CaIrPtO6 [P312] by hybrid DFT (HSE06) => largest spin moment on one atom 1.286 μB
RuLaBa₂O₆ [No. 2], biaxial ε∥ = +1%, (100) plane by hybrid DFT (HSE06) (remark: not the ground state) => largest spin moment on one atom 1.892 μB, energy relative to the unstrained cell 1.718 meV/atom, mean in-plane stress, positive in tension 1.785 GPa; vs observed: unstrained RuLaBa2O6 (P-1): ordered moment = 1.96 μB (powder, for Ru, neutron diffraction)
IrRbF₆ [No. 166] by mTASK => largest spin moment on one atom 1.436 μB
SnMnSr₂O₆ [No. 87], biaxial ε∥ = +1.2%, (001) plane by DFT (PBEsol) => largest spin moment on one atom 2.504 μB, energy relative to the unstrained cell 3.201 meV/atom, mean in-plane stress, positive in tension 3.514 GPa
Na2MoOF5 [I4mm] by DFT (PBEsol) => largest spin moment on one atom 0.506 μB
Re₃Se₄Te₂ [No. 164] by N12-SX (remark: doubtful) => largest spin moment on one atom 1.207 μB
MoSrF₆ [No. 12] by hybrid DFT (HSE06) => largest spin moment on one atom 1.258 μB